formula & symmetry & system & expt. & theory & remark & result \\
\hline
Ti3Ir & Fm-3m & - & Ti3Ir (Pm-3n): volume = 15.64 Å³/atom (diffraction) & r2SCAN-L & doubtful: the cells may be in different spin or electronic states, so their differences needn't come from the stated change & average volume per atom 15.5 Å3/atom \\
In$_{2}$Ga$_{3}$As$_{5}$ & I$\bar{4}$m2 & - & Ga0.6In0.4As (alloy, F-43m): band gap = 0.9 eV (polycrystal, direct, n-type, extrapolated to 0 K, optical absorption) & PBEsol+D3 & doubtful: the gap is so narrow that the bands may be crossed or inverted & calculated electronic band gap 0.03 eV \\
MgK$_{2}$ZnF$_{6}$ & Fm$\bar{3}$m & - & - & GAM & without LO-TO splitting & highest Γ-point phonon frequency 488 cm-1 \\
Mg$_{2}$HfZr$_{3}$In$_{6}$ & I4mm & at p = 4.5 GPa & - & r2SCAN & - & lattice parameter a 4.384 Å; lattice parameter c 26.09 Å; calculated density 7.878 g cm⁻³; average nearest-neighbor distance 3.075 Å; shortest center-to-vertex distance in the Mg coordination polyhedron 3.076 Å; d$_{max}$ from Mg to its first coordination shell 3.100 Å \\